Simulation summary

[PBE0@PBE] B3N2As in Cm: calculated band gap = 2.01 eV
[LAK] InAlSb2 in R3m: calculated band gap = 0.69 eV
[hybrid DFT (HSE06)] chalcopyrite MgSiN2, ε_[001] = -1.6%, uniaxial: calculated band gap = 4.77 eV; vs experiment: unstrained MgSiN2 (wurtzite-type superstructure, orthorhombic, Pna21): band gap 5.6 eV (powder, X-ray absorption and emission spectroscopy)
[DFT (PBE)] Au4ZrS4 in I-42m, same cell size and shape as Au4TiS4: calculated band gap = 0.00 eV
[DFT (PBE)] GaAl2P2As in Cm, (001) biaxial strain, ε = +2%: calculated band gap = 1.32 eV
[HSEsol] BaSrZr2O6 in Amm2: calculated band gap = 4.76 eV
[PBEsol+D3(BJ)] LiCuS in F-43m, at 12 GPa: calculated band gap = 1.65 eV; vs experiment: LiCuS (phase not stated): optical gap 2.0 eV (assuming indirect transition, sputtered film, optical transmission and reflection)
[DFT (r2SCAN)] InGaNSb in P3m1, (0001) biaxial strain, ε = +0.5%: calculated band gap = 0.00 eV
[AM05] AgLiSO4 in P63, on the lattice of KLiSO4: calculated band gap = 2.60 eV
[DFT (PBEsol)] Si3Ge2Sn in P3m1, +1% uniaxial strain along [0001], other dimensions held: calculated band gap = 0.00 eV
[LDA (VWN)] WSeTe in P3m1: calculated band gap = 0.00 eV
[DFT (PBE)] ordered Ba3Si0.5Ge0.5O5 in I-42m: calculated band gap = 3.37 eV
[GFN1-xTB (tight binding)] PbSi4C5 in R3m: calculated band gap = 1.43 eV
[PBEsol0] ordered Mg0.5Hg0.5Se in P-4m2: calculated band gap = 2.10 eV
[DFT-LDA] cubic Na2S, (001) biaxial strain, ε = +0.5%: calculated band gap = 2.19 eV
[PBEsol+D3(BJ)] α-CaF2, at 2.5 GPa: calculated band gap = 7.50 eV; vs experiment: CaF2 (Fm-3m) at ambient pressure: band gap 11.92 eV
[PBEsol0] ordered Si0.5Sn0.5 in P-6m2: calculated band gap = 1.29 eV
[GW (G0W0 from PBE)] GaS in R-3m: calculated band gap = 2.40 eV; vs experiment: GaS (3-layer polytype, R-3m): band gap 2.55 eV (film, room-temperature photoluminescence)
[DFT (r2SCAN)] Si11C in Pm: calculated band gap = 0.00 eV
[HSE06@PBE] ordered In0.5Ga0.5AlO3 in R3, +2% uniaxial deformation along [0001], cell otherwise fixed: calculated band gap = 4.84 eV
[PBE+D3] AlB3N4 in Imm2: calculated band gap = 3.00 eV
[hybrid DFT (HSE06)] Ga3P2As in P3m1, same cell size and shape as In3P2As: calculated band gap = 0.00 eV
[WC] Zr2WSiO8 in R3m, +2.25% uniaxial deformation along [0001], cell otherwise fixed: calculated band gap = 0.00 eV
[HSE06@PBE] RbYS2 in R-3m, (11-20) biaxial strain, ε = +1%: calculated band gap = 3.39 eV; vs experiment: RbYS2 (R-3m): band gap 4.04 eV (doped, band edge in photoluminescence excitation)
[DFT (r2SCAN)] Pb2SnTiO6 in P2_1/c, (001) biaxial strain, ε = +1.5%: calculated band gap = 1.86 eV
[B3LYP] HfTeF2 in P4/mmm, +2% biaxial strain in the (001) plane: calculated band gap = 1.02 eV
[DFT (PBE)] NaNbO3 in P4mm: calculated band gap = 1.77 eV; vs experiment: NaNbO3 (Pbcm): band gap 3.48 eV
[DFT (r2SCAN)] Li2S in Pn-3m: calculated band gap = 3.41 eV
[hybrid DFT (HSE06)] ZrSiC2 in P3m1, +2% biaxial strain in (0001), no Poisson relaxation: calculated band gap = 1.48 eV
[DFT (PBEsol)] MgGeSi2N4 in I-4, at 16 GPa: calculated band gap = 0.58 eV
[HSE06@PBE] ordered GeS0.5Se0.5 in Pmn2_1, (010) biaxial strain, ε = +1.2%: calculated band gap = 1.65 eV; vs experiment: unstrained GeS0.5Se0.5 (alloy, Pnma): band gap 1.38 eV (polarised absorption and photoreflectance)
[r2SCAN+rVV10] rock-salt SnS in Fm-3m: calculated band gap = 0.00 eV; vs experiment: SnS (Pnma): band gap 1.08 eV (300 K, optical absorption)